Calculated properties

Task: estimate the r²SCAN+D3(BJ)-ATM result for Ba3 O1 S1 Se3 Si1 (Cm, no. 8).
Answer: average volume per atom 29.6 Å3/atom

Q: What does PET-OMat-S (machine-learned potential) give for Hf2 Pd1 W1 (P4/mmm, no. 123) (+3% [110] uniaxial strain)?
A: The average volume per atom is 18.6 Å3/atom.

Task: estimate the r2SCAN meta-GGA result for Fe7 Ni1 (Im-3m, no. 229).
Answer: average volume per atom 11.6 Å3/atom

Task: estimate the r2SCAN meta-GGA result for Al3 Cd1 Ru2 (Cmmm, no. 65).
Answer: average volume per atom 14.5 Å3/atom

Experiment gives Y2NCl3 (C2/m) a volume of 21.86 Å³/atom (diffraction).
Q: What does HSE06 hybrid DFT give for beta-Y2NCl3?
A: The average volume per atom is 24.3 Å3/atom.

Q: What does HSE06 hybrid DFT give for V2Ag2C (R-3m)?
A: The average volume per atom is 13.7 Å3/atom.

Q: What does DFT-LDA give for B1 Ga4 P4 Sb1 (R3m, no. 160)?
A: The average volume per atom is 19.4 Å3/atom.

Q: What does MACE-MPA-0 (machine-learned potential) give for Ba4 Hf3 O12 Sn1 (P4/mmm, no. 123)?
A: The average volume per atom is 14.8 Å3/atom.

Q: What does r2SCAN meta-GGA give for In2 Sc1 Zn1 (P4/mmm, no. 123)?
A: The average volume per atom is 20.2 Å3/atom.

Task: estimate the r²SCAN+rVV10 result for Ir1 Si2 (I4/mcm, no. 140).
Answer: average volume per atom 14.2 Å3/atom

Task: estimate the r²SCAN+rVV10 result for Hf3 P4 Sc1 (P3m1, no. 156).
Answer: average volume per atom 18.1 Å3/atom

Task: estimate the r²SCAN+rVV10 result for Hg1 Pb2 Se4 Sn1 (P2/m, no. 10).
Answer: average volume per atom 26.9 Å3/atom

Q: What does r2SCAN meta-GGA give for Ge3 Nb4 Ni4 Si1 (I4mm, no. 107) (+1.5% [110] uniaxial strain)?
A: The average volume per atom is 14.1 Å3/atom.

Task: estimate the SCAN+rVV10 result for Ba2 O5 Sc2 (P4/mmm, no. 123).
Answer: average volume per atom 15.6 Å3/atom

Q: What does r2SCAN meta-GGA give for In4HgSeTe2 (P2/m) (at 4 GPa)?
A: The average volume per atom is 26.2 Å3/atom.

Task: estimate the PET-MAD-S 1.6+D3(BJ) (machine-learned potential) result for At2 Be1 (C2/c, no. 15).
Answer: average volume per atom 35.8 Å3/atom

Q: What does GGA-PBEsol give for Cs1 Na1 Te1 (P4/nmm, no. 129)?
A: The average volume per atom is 39.0 Å3/atom.

Task: estimate the optPBE-vdW result for Ru2 Ta1 (P63/mmc, no. 194).
Answer: average volume per atom 15.4 Å3/atom

Task: estimate the MS1 result for IrPdNi2Ge2 (P4mm).
Answer: average volume per atom 13.0 Å3/atom

Q: What does vdW-DF2 give for Pb1 S2 Sr1 (R-3m, no. 166)?
A: The average volume per atom is 29.3 Å3/atom.

Task: estimate the r2SCAN meta-GGA result for Mg3Y6Cu2Ni (Cmmm).
Answer: average volume per atom 24.1 Å3/atom

Task: estimate the rVV10 result for Ge1 In1 Sb1 Se4 (R3m, no. 160).
Answer: average volume per atom 26.5 Å3/atom

Q: What does PET-OMat-S (machine-learned potential) give for Al1 Co1 Ge1 (P4/nmm, no. 129) (biaxial ε∥ = -1%, (110) plane)?
A: The average volume per atom is 14.2 Å3/atom.

Task: estimate the HISS result for CuPO2 (I-42d) (remark: doubtful: it relaxed to a cell whose proportions differ from the given one's by over 8%).
Answer: average volume per atom 12.0 Å3/atom

Task: estimate the PET-MAD-S 1.6 (machine-learned potential) result for ordered Sc0.5Al0.5N (R3m, no. 160) (+2% [0001] uniaxial strain).
Answer: average volume per atom 12.5 Å3/atom

Q: What does Stillinger-Weber (force field) give for CdZn2S2Te (P3m1)?
A: The average volume per atom is 24.4 Å3/atom.

Experimentally, unstrained CaTiF6 (R-3m) has a volume of 16.99 Å³/atom (diffraction).
Q: What does GGA-PBEsol give for CaTiF6 (Fm-3m) (+1% uniaxial strain along [110])?
A: The average volume per atom is 17.4 Å3/atom.

Task: estimate the DFT-LDA result for Au2 Ge1 Se3 (Cc, no. 9).
Answer: average volume per atom 22.6 Å3/atom

Task: estimate the EAM (force field) result for Cu3 Pd4 (R3, no. 146).
Answer: average volume per atom 13.7 Å3/atom

Task: estimate the GGA-PBEsol result for W2C (Pnnm).
Answer: average volume per atom 12.3 Å3/atom

Q: What does HSE12s give for B2 Co1 Ni1 (Amm2, no. 38) (at p = 8 GPa)?
A: The average volume per atom is 7.4 Å3/atom.

Task: estimate the DFT-LDA result for HfTeSe2S2 (P-1).
Answer: average volume per atom 23.6 Å3/atom